DFT (PBEsol) gives HfSiO4 (Cmmm, no. 65) a volume of 10.1 Å³/atom. In experiments on HfSiO4 (I41/amd), the volume is 10.73 Å³/atom (diffraction).

DFT (PBEsol) predicts that Si (C2/m, no. 12) (+1.6% biaxial strain in the (001) plane, other dimensions held) (remark: doubtful: the gap is so narrow that the bands may be crossed or inverted) has a computed Eg^dir of 0.317 eV. Experimentally, unstrained Si (phase not stated) has a smallest direct gap of 3.4 eV (4 K).

DFT (PBEsol) gives monoclinic WP2 (+0.8% uniaxial strain along [010]) a volume of 14.5 Å³/atom. Experimentally, unstrained WP2 (C2/m) has a volume of 14.60 Å³/atom (diffraction).

DFT (PBEsol) gives LiBiO3 (R-3, no. 148) an electron band mass of 0.35 m_e.

SevenNet-l3i5 (machine-learned potential) gives MoSi2-type Hf2Cu a volume of 18.7 Å³/atom. As measured, Hf2Cu (I4/mmm) has a volume of 18.64 Å³/atom (diffraction).

PET-OMat-S (machine-learned potential) predicts that TaNb2Ru9 (Cmmm, no. 65) has a volume of 14.8 Å³/atom.

r2SCAN meta-GGA predicts that SiGe (Amm2, no. 38) (+2.4% biaxial strain in the (100) plane) has a computed band gap of 0.25 eV. As measured, Si0.5Ge0.5 (alloy, amorphous) has an optical gap of 1.45 eV (film, hydrogenated a-Si,Ge:H, about 50 at.% Ge, glow discharge, Tauc plot).

DFT (PBEsol) gives Pr2AuO4 (I4/mmm, no. 139) (on the lattice of La2AuO4) an average nearest-neighbor distance ⟨dNN⟩ of 2.250 Å and an average of the 4 shortest interatomic distances from the Pr site of 2.385 Å.